DFT results

We ran HSE06+D3 on cubic lutetium oxide and found that its computed band-gap energy is 5.41 eV. Experimentally, it has a band gap of 5.8 eV (cubic).

We ran LC-ωPBE on T′-Nd2CuO4 (space group I4/mmm) (on the r2SCAN+U structure) (remark: 4f levels left out) and found that its computed band-gap energy is 7.22 eV.

We ran G0W0 from HSE06 on CsGeB3O7 (space group Pna21, No. 33) (based on the r2SCAN crystal structure) and found that its computed band-gap energy is 8.72 eV. When it is measured, the band gap is 5.76 eV.

We ran r2SCAN0 on CrF2 (space group P21/c) and found that its computed band-gap energy is 5.05 eV.

When barium azide (Ba(N3)2) (space group P21/m, No. 11) is calculated with DFT (PBEsol), the computed band-gap energy is 3.82 eV.

We ran r2SCAN0 on palladium(II) selenide (PdSe) (space group P42/mbc, No. 135) and found that its computed band-gap energy is 1.69 eV. In experiments on PdSe (P42/m), the band gap is 0.2 eV (thermal gap).

We ran HSEsol on baryte (barium sulfate) and found that its computed band-gap energy is 8.19 eV.

We ran r2SCAN+rVV10 on zinc-blende aluminum phosphide (space group F-43m, No. 216) and found that its computed band-gap energy is 1.87 eV. As measured, it has a band gap of 2.5 eV (300 K).

When rock-salt NaF (space group Fm-3m) is calculated with HSEsol, the computed band-gap energy is 8.57 eV. When it is measured, the band gap is 11.5 eV (approximate value).

When cubic barium stannate is calculated with r2SCANh, the computed band-gap energy is 2.54 eV. Experiment gives it a band gap of 3.2 eV (perovskite).

We ran optB88-vdW on alpha-SnO (space group P4/nmm) and found that its computed band-gap energy is 0.43 eV. As measured, it has a band gap of 0.7 eV.

When SrSn2Se4 (space group Fdd2, No. 43) is calculated with revPBE (remark: it relaxed far from the starting structure), the computed band-gap energy is 1.39 eV.

When dithallium tritelluride (Tl2Te3) (space group Cc, No. 9) is calculated with r2SCANh, the computed band-gap energy is 1.05 eV. Measurements on Tl2Te3 (C2/c) find a band gap of 0.7 eV (single crystal, conductivity and Hall effect).

We ran rev-vdW-DF2 on β-lead dioxide and found that its computed band-gap energy is 0.00 eV. As measured, PbO2 (P42/mnm) has an optical gap of 1.7 eV (β).

We ran DD-RSH-CAM with spin-orbit coupling on Tl6SI4 (space group P4/mnc, No. 128) (at the r2SCAN+rVV10 geometry) and found that its computed band-gap energy is 2.01 eV. Measurements on it find a band gap of 2.04 eV (direct).

We ran hybrid DFT (HSE06) on antifluorite sodium selenide and found that its computed band-gap energy is 2.95 eV.

When orthorhombic lithium borohydride is calculated with hybrid DFT (HSE06), the computed band-gap energy is 8.32 eV.

We ran HSE06 with spin-orbit coupling on wurtz-stannite Cu2MgSiS4 (based on the r2SCAN crystal structure) and found that its computed band-gap energy is 3.07 eV. Experimentally, it has a band gap of 3.2 eV (orthorhombic).

When orthorhombic zinc germanium nitride (based on the r2SCAN crystal structure) is calculated with DD-RSH-CAM with spin-orbit coupling, the computed band-gap energy is 3.75 eV. When it is measured, the band gap is 3.3 eV (orthorhombic).

We ran hybrid DFT (HSE06) on SbTeI (space group C2/m) (on the r2SCAN+rVV10 structure) and found that its computed band-gap energy is 1.20 eV. As measured, SbTeI (phase not stated) has an optical gap of 1.25 eV (along c, light polarised E parallel to c).

We ran r2SCANh on K3Cr2P3S12 (space group P21/c, No. 14) (at the r2SCAN+rVV10 geometry) and found that its computed band-gap energy is 2.97 eV.

We ran HISS on ordered GaSn0.5Ge0.5S3 (space group Fdd2, No. 43) (at the r2SCAN+rVV10 geometry) and found that its computed band-gap energy is 2.60 eV.

When zinc-blende gallium antimonide (space group F-43m, No. 216) (at the r2SCAN+rVV10 geometry) is calculated with mTASK, the computed band-gap energy is 0.89 eV. When it is measured, the band gap is 0.7 eV (cubic, 300 K).

We ran r2SCAN0 on BaCuSF (space group P4/nmm) (on the r2SCAN structure) and found that its computed band-gap energy is 3.69 eV. In experiments on it, the band gap is 3.2 eV (P4/nmm, 298 K, bulk, undoped).